Simulation summary

HSE06 hybrid DFT predicts that an isolated sheet of BiSc$_3$Se$_2$Te$_3$S (remark: doubtful) has an electron affinity of 4.72 eV.
r2SCAN meta-GGA gives the (110) surface of zinc-blende SnC [F-43m] (5.3 Å film, hydrogen-capped) an electron affinity of 2.25 eV.
HSE06 hybrid DFT gives an isolated sheet of 1T-HfS$_2$ (number of layers: 3) an electron affinity of 4.97 eV.
HSE06+D3(BJ)-ATM predicts that a (110) slab of HfPtS$_2$Se$_2$ [Imm2] (slab thickness = 5.3 Å) has an electron affinity of 5.21 eV.
DFT (PBEsol) gives a (11-20) slab of HgPbSTe [R3m] (slab thickness = 4.8 Å) an electron affinity of 3.49 eV.
DFT (PBE) predicts that the (11-20) surface of Sr2H3I [P-3m1] (10.6 Å film) has an electron affinity of 1.27 eV.
DFT (PBEsol) gives the (001) surface of PbWS4 [I41/a] (11.6 Å film) an electron affinity of 5.21 eV.
r2SCAN+rVV10 predicts that an isolated sheet of tungstenite (WS$_2$) [P6$_3$/mmc] (1-layer-thick film) has an electron affinity of 3.90 eV. In experiments on WS2 (R3m), the electron affinity is 3.62 eV (film, 1 layer, inverse photoemission with UPS).
RPBE predicts that the (111) surface of diamond cubic Si [Fd-3m] (15.8 Å film, hydrogen-capped) has an electron affinity of 3.71 eV.
HSE06@PBE predicts that the (110) surface of Ga3P2As [Cmc21] (3.8 Å film) has an electron affinity of 3.27 eV.
LAK gives a (100) slab of Ag$_3$PS$_4$ [Pmn2$_1$] (slab thickness = 7.5 Å) an electron affinity of 3.34 eV.
HSE06@PBE predicts that a (110) slab of sphalerite (ZnS) (slab thickness = 3.9 Å) has an electron affinity of 3.06 eV. When it is measured, the electron affinity is 3.8 eV ((110) face, photoemission ionisation energy minus band gap).
r2SCAN meta-GGA gives the (100) surface of ZrO2 [P42/nmc] (3.6 Å film) an electron affinity of 2.38 eV. In experiments on ZrO2 (phase not stated), the electron affinity is 2.07 eV.
r2SCAN+rVV10 predicts that a 2D form of GeBiSbTe4 [R3m, no. 160] (2 layers) (remark: doubtful) has an electron affinity of 5.25 eV.
HSE06@PBE predicts that a (010) slab of Pb$_3$Se$_2$Te [P2$_1$/m] (slab thickness = 8.8 Å) has an electron affinity of 3.63 eV.
HSE03 predicts that a (11-20) slab of Tl$_2$TiF$_6$ [P-3m1] (slab thickness = 11.8 Å) has an electron affinity of 3.59 eV.